Crystal & Symmetry & Case & lab value & Method & Remark & Result \\
\hline
Ti2CrCN2 & Immm & (010) surface, 8.3 Å film & - & MS-B86bl & - & magnetic moment 0.4 μB/atom \\
tetragonal Cu4Ni & I4/mmm & (101) facet, 7.4 Å thick layer & - & vdW-DF-cx & - & density of states within about 0.2 eV of the Fermi level 0.698 states/eV per atom \\
monoclinic Ag2AlTe3 & Cc & neutral V(Te) defect (site 3 of 3), 36-atom cell, chemical potentials of the pure elements & - & AM05 & doubtful: it includes the strain energy of another functional's geometry & formation energy 1.2 eV \\
TaMoS3Se & Cm & - & - & rVV10 & - & volume 20 Å³/atom \\
tetragonal MoSi6TaW & I4mm & (110) facet, 9.1 Å thick layer & - & HSE & doubtful: it includes the strain energy of another functional's geometry & surface energy 2.5 J/m2 \\
hexagonal N4Nb2TaV & P-6m2 & - & - & r²SCAN & - & lattice constant a 2.904 Å; lattice constant c 11.28 Å \\
monoclinic AlNbO5Sr & C2/c & Sn(Al) defect, 1 out of 4 & - & r²SCAN & - & net spin moment of the cell 1 μB; largest spin moment on one atom 0.110 μB \\
rhombohedral Co4Cu & R-3m & (10-11) facet, 8.5 Å thick layer & - & DFT-LDA & - & density of states within about 0.2 eV of the Fermi level 1.100 states/eV per atom; spin polarisation near the Fermi level -69.36 %; largest spin moment on one atom 1.838 μB \\
tetragonal AuPt12Sb3 & P4/mmm & neutral Sb(i) defect, 32-atom cell, chemical potentials of the pure elements & - & r²SCAN & doubtful: the cell's symmetry or starting geometry may have kept it from a lower structure & formation energy 6.8 eV \\
monoclinic InScSe3Zn & P2_1/m & - & - & HSE & doubtful: it includes the strain energy of another functional's geometry & formation energy -1.1 eV/atom \\
monoclinic Al7As2P5 & Cm & - & - & TM & - & calculated widest gap near the Fermi level 1.458 eV; calculated gap between filled and empty levels 1.458 eV \\
tetragonal AlGaSe4Tl2 & I-42m & - & - & PBEsol0 & - & volume 25 Å³/atom \\
rock-salt CNb & - & - & - & MS-B86bl & - & density of states within about 0.4 eV of the Fermi level 0.371 states/eV per atom \\
lithium niobite (LiNbO2) & - & W(Li) defect, 1 out of 8 & - & mTASK & doubtful: the moment doesn't fit the electron count, so bands are partly filled on this k-mesh & net spin moment of the cell 1.247 μB; largest spin moment on one atom 1.405 μB \\
CaV2O6 & C2/m & - & a = 10.063, b = 3.674, c = 7.04 Å (powder, synchrotron X-ray diffraction, on the paper's own axes) & r²SCAN & - & lattice constant a 10.14 Å; lattice constant b 3.636 Å; lattice constant c 7.131 Å \\
tetragonal Ni8Pt & I4/mmm & (100) facet, 7.5 Å thick layer & - & GGA-PBEsol & - & surface energy 2.6 J/m2 \\